Calculated properties

α-O5V2
functional: SG4
computed direct band gap: 2.109 eV
measured: smallest direct gap 2.3 eV (powder, diffuse reflectance)

KNa2P (Fm-3m), (110) surface, 5.1 Å film
functional: HSE12s
computed direct band gap: 0.514 eV